Computed values

| formula | space group | system | functional | result | experiment |
|---|---|---|---|---|---|
| orthorhombic platinum silicide | - | - | GGA-PBE | lattice parameter along the a axis 5.661 Å; lattice parameter b 3.625 Å; c-axis lattice parameter 5.998 Å; density ρ 12.04 g/cc; ⟨d_NN⟩ 2.438 Å; minimum interatomic distance 2.438 Å | a = 5.61, b = 3.6, c = 5.95 Å (powder, X-ray diffraction, on the paper's own axes), density = 12.4 g/cm³ (MnP type) |
| Al5CoW2 | P4/mmm, #123 | - | GGA-PBEsol | lattice parameter along the a axis 3.736 Å; c-axis lattice parameter 8.175 Å | - |
| Pd3PtSi4Zr4 | Pm, #6 | substitutional vanadium on the Zr site (site 2 of 4), substituted fraction x = 1/8 | GGA-PBE | lattice parameter along the a axis 6.601 Å; lattice parameter b 3.902 Å; c-axis lattice parameter 7.593 Å; average distance from the dopant site to its 15 nearest neighbors 3.023 Å; lattice volume change on a per-atom basis -1.711 % | - |
| Al2HgSe4 | I41/amd, #141 | - | GGA-PBE | lattice parameter along the a axis 7.778 Å; c-axis lattice parameter 11.00 Å | - |
| InGaSb2 | Pmn21 | - | DFT-LDA | lattice parameter along the a axis 4.410 Å; lattice parameter b 7.661 Å; c-axis lattice parameter 7.254 Å; density ρ 5.801 g/cc; ⟨d_NN⟩ 2.664 Å; minimum interatomic distance 2.617 Å | - |
| GeSSb2Te3 | R3m, #160 | - | rev-vdW-DF2 | lattice parameter along the a axis 4.191 Å; c-axis lattice parameter 39.84 Å; density ρ 6.009 g/cc; ⟨d_NN⟩ 2.899 Å; mean interlayer d-spacing 13.28 Å | - |
| As5Ga6P | P3m1, #156 | substitutional Si on the As site (SiAs) (site 1 of 5), Si doping level: 20% | GGA-PBEsol | lattice parameter along the a axis 3.934 Å; c-axis lattice parameter 19.74 Å; average distance from the dopant site to its 4 nearest neighbors 2.435 Å; lattice volume change on a per-atom basis -0.697 % | - |
| GeO4Sn | Cmmm, #65 | - | GGA-PBE | lattice parameter along the a axis 6.524 Å; lattice parameter b 6.637 Å; c-axis lattice parameter 3.077 Å; density ρ 6.365 g/cc; ⟨d_NN⟩ 1.952 Å; minimum interatomic distance 1.914 Å | - |
| Fe3Mn2 | C2/m, #12 | - | DFT-LDA | lattice parameter along the a axis 7.971 Å; lattice parameter b 2.399 Å; c-axis lattice parameter 5.888 Å; density ρ 9.393 g/cc; ⟨d_NN⟩ 2.382 Å; β angle of the conventional unit cell 119.4 degrees | - |
| AlIMg2N2 | I-4m2, #119 | substitutional Co on the Mg site (CoMg) (4-fold site), substituted fraction x = 1/10 | r²SCAN | lattice parameter along the a axis 3.894 Å; c-axis lattice parameter 11.52 Å; average distance from the dopant site to its 4 nearest neighbors 2.055 Å; lattice volume change on a per-atom basis -0.371 % | - |
| D023 hafnium trialuminide | - | substitutional Ta on the Hf site (TaHf), substituted fraction x = 1/10 | r²SCAN | lattice parameter along the a axis 3.967 Å; c-axis lattice parameter 17.00 Å; average distance from the dopant site to its 12 nearest neighbors 2.851 Å; lattice volume change on a per-atom basis -0.748 % | - |
| VZn3 | Pm-3m, #221 | substitutional In on the Zn site (In_Zn), substituted fraction x = 1/24 | r²SCAN | lattice parameter along the a axis 3.803 Å; average distance from the dopant site to its 12 nearest neighbors 2.748 Å; lattice volume change on a per-atom basis 1.798 % | - |
| NaCl-type strontium sulfide | - | substitutional Sc on the Sr site (ScSr), substituted fraction x = 1/16 | GGA-PBE | lattice parameter along the a axis 6.003 Å; average distance from the dopant site to its 6 nearest neighbors 2.783 Å; lattice volume change on a per-atom basis -2.795 % | - |
| cubic BaF2 | Fm-3m | La substituting for Ba, 1 in 8 | r²SCAN | lattice parameter along the a axis 6.156 Å; average distance from the dopant site to its 8 nearest neighbors 2.443 Å; lattice volume change on a per-atom basis -1.495 % | - |
| GeSi5W3 | Fmm2, #42 | substitutional Bi on the Si site (BiSi) (next to 3 Ge, 2 Si and 5 W), substituted fraction x = 1/15 | GGA-PBE | lattice parameter along the a axis 4.652 Å; lattice parameter b 13.95 Å; c-axis lattice parameter 8.070 Å; average distance from the dopant site to its 10 nearest neighbors 2.772 Å; lattice volume change on a per-atom basis 3.958 % | - |
| rutile titanium dioxide | - | - | GGA-PBEsol | lattice parameter along the a axis 4.594 Å; c-axis lattice parameter 2.943 Å | a = 4.593 Å (rutile) |